Calculated properties

crystal & space group & system & functional & result & lab value \\
\hline
hexagonal boron nitride & No. 187 & - & GW (G0W0@PBE) & calculated direct band gap 5.906 eV & BN (hexagonal (h-BN), P63/mmc): smallest direct gap = 6.45 eV (film, doped, 300 K, photocurrent excitation spectroscopy) \\
hexagonal vanadium(IV) carbide & No. 187 & - & DFT-PBE & density of states N(E) averaged over approximately EF ± 0.2 eV 0.603 states/eV per atom; mean carrier speed at the Fermi energy 2.938 10⁵ m/s; spin polarization ratio near the Fermi energy -6.13 %; maximum spin magnetic moment on a single atom 0.509 Bohr magnetons & - \\
monoclinic CaSeS & No. 9 & - & DFT-PBE & calculated band-gap energy 0.79 eV & - \\
trigonal In₆PAs₄Sb & No. 156 & under uniaxial strain of +2.4% in the [0001] direction & PET-OMat-S (machine-learned potential) & volume 30.6 Å³/atom & - \\